With Boltzmann equation in r2SCAN, we obtain for ZnBe2O3 (space group Cmc21) (temperature: 300) a mean lattice thermal conductivity in r2SCAN at 300 K of 32.1 W/(m K), a lattice thermal conductivity in its worst direction at 300 K by the Boltzmann equation in r2SCAN of 29.23 W/(m K), a ratio of the best direction's lattice thermal conductivity to the worst's at 300 K by the Boltzmann equation in r2SCAN of 1.17, a mean width of the phonons, as a share of their frequency, at 300 K by the Boltzmann equation in r2SCAN of 0.78 % and a share of the lattice thermal conductivity that is tunnelling between modes at 300 K by the Boltzmann equation in r2SCAN of 1.20 %.
Calculations on rhombohedral Ca3LaRh4 (space group R-3m) with MS2 yield a magnetic moment of 0.00 μB/atom.
Calculations on AlSi2C4P (space group I-42m) with HSE06 yield a theoretical band gap of 2.22 eV.
Calculations on orthorhombic CuPd4O5 (space group Cccm) (temperature: 300) with r2SCAN+U yield a share of the heat-carrying phonons' scattering that is by four-phonon collisions at 300 K by the Boltzmann equation in r2SCAN+U of 8.5 %, a free path beyond which half of the heat is carried at 300 K by the Boltzmann equation in r2SCAN+U of 166.4 nm and a rise in the lattice thermal conductivity in r2SCAN+U at 300 K with one isotope of each element of 9.2 %.
Calculations on ZnAsP (space group Pna21) with r2SCANh yield a theoretical least direct gap of 2.47 eV, a theoretical band gap with spin-orbit coupling of 2.05 eV, a density of 4.40 g/cm³ and an energy above competing phases of 22 meV/atom.
Calculations on rhombohedral Mg4Ti3TaN8 (space group R-3m) with r²SCAN yield a bulk modulus of 221 GPa.
Calculations on monoclinic NbOF3 (space group Cc) with r2SCAN, of the electrons alone, at long wavelengths yield a birefringence of 0.282 and a refractive index of 1.722.
Calculations on ZrSnN2 (space group R-3m) with HSE06 yield a theoretical least direct gap of 1.17 eV, a theoretical band gap with spin-orbit coupling of 0.32 eV, a density of 7.02 g/cm³ and an energy above competing phases of 446 meV/atom.
Calculations on orthorhombic VSi2 (space group F222) (spin-orbit: if heavy) with linear response in r2SCAN yield an electron-phonon coupling λ of 0.33.
With r²SCAN, we obtain for the (111) surface of TiTaO3N (space group P21) a surface energy of 1.39 J/m2.
Calculations on MnSiN2 (space group I-42d) with r²SCAN yield a formation energy of -1.05 eV/atom.
Calculations on hexagonal Ti3Se4 (space group P6_3/m) with PBEsol yield a resistivity at 300 K of 58.8 μΩ cm. In experiments on Ti3Se4 (C2/m), the resistivity is 400 μΩ cm (polycrystal, 300 K, van der Pauw).
Calculations on tetragonal MoReAl2Si2(001) (space group P4mm) with r²SCAN yield a surface energy of 1.71 J/m2.
Calculations on cubic MgIn3N4(311) (space group P-43m) with r²SCAN yield a surface energy of 1.30 J/m2.
With r²SCAN, we obtain for hexagonal RaLa4Si3O13 (space group P6_3) a bulk modulus of 119 GPa.
With Boltzmann equation in r2SCAN, with Sr's mass set to 40.1, we obtain for Sr2PbZr3O9 (space group Pnma) (temperature: 300, mass of: Sr, mass: 40.1) a mean width of the phonons, as a share of their frequency, at 300 K by the Boltzmann equation in r2SCAN, with one element's mass changed of 3.47 %, a share of the lattice thermal conductivity that is tunnelling between modes at 300 K by the Boltzmann equation in r2SCAN, with one element's mass changed of 40.56 %, a share of the heat-carrying phonons' scattering that is by four-phonon collisions at 300 K by the Boltzmann equation in r2SCAN, with one element's mass changed of 9.6 % and a free path beyond which half of the heat is carried at 300 K by the Boltzmann equation in r2SCAN, with one element's mass changed of 8.8 nm.
With DD-r2SCANH, we obtain for c-BN an excess of the least direct gap over the band gap by DD-r2SCANH of 4.89 eV.
With r²SCAN, we obtain for tetragonal NiSc4N4 (space group I4/mmm) a shear modulus of 133 GPa and a Young's modulus of 327 GPa.
Calculations on rhombohedral Mg2SiO4 (space group R-3) with HSE06 yield a theoretical least direct gap of 6.15 eV. As measured, Mg2SiO4 (forsterite, Pnma) has a band gap of 8.8 eV (298 K, approximate value).
Calculations on the (112) surface of PdCu3 (space group I4/mmm) with r²SCAN yield a surface energy of 1.73 J/m2.
With r²SCAN, we obtain for YZr2TaO8 (space group P2/c) a formation energy of -3.59 eV/atom.
With r2SCAN+rVV10, we obtain for Mg3As2 (space group Ia-3) a density of 3.16 g/cm³, an energy above competing phases of -205 meV/atom and a cohesive energy of 3.09 eV/atom. In experiments on it, the density is 3.148 g/cm³ (cubic, 298 K).
Calculations on A15 Zr3Hg with r²SCAN yield a magnetic moment of 0.00 μB/atom.
Calculations on triclinic BP3O6N2 (space group P1) with GW (G₀W₀@r2SCAN) yield a theoretical band gap of 9.28 eV.